crystal  space group  case  functional  result  experiment
In3PtLaMg  Pmma  -  PBEsol  density of electronic states g(E) within roughly 0.4 eV on either side of the Fermi level 0.368 states/eV per atom  -
Ga7Ti  Fm-3m  -  PBEsol  density of electronic states g(E) within roughly 0.2 eV on either side of the Fermi level 0.529 states/eV per atom  -
BeCd5Se4Te2  P3m1  -  PBEsol  softest optical mode frequency at q = 0 (negative if unstable) 16.04 1/cm  -
C18H16Cl2N4O2S2  P-1  -  rVV10  electron band mass 2.12 m0  -
orthorhombic SnSe  Pnma  under +2.4% shear between [100] and [010]  rev-vdW-DF2  strong optical absorption onset E_onset at 10 μm⁻¹ 1.265 eV; R(589 nm) 53.00 %; optical constant n at 589 nm 4.929; 589 nm extinction coefficient 2.607; optical constant n at 193 nm 0.915; 193 nm extinction coefficient 1.845  unstrained SnSe (Pnma): refractive index 3.595 (extrapolated to infinite wavelength)
HoSe  I4/mmm  +2% uniaxial strain along [100]  r2SCAN  average volume per atom 25 Å³/atom  unstrained HoSe (Fm-3m): volume 22.91 Å³/atom (diffraction)
NiPt3S8  R-3m  biaxially strained by +0.8% in the (10-10) plane  r2SCAN+D3(BJ)  strain energy per atom 0.723 meV per atom; avg. in-plane stress (+ = tension) 0.867 GPa  -
CdNiCe  P-62m  -  r2SCAN+rVV10  average volume per atom 20 Å³/atom  -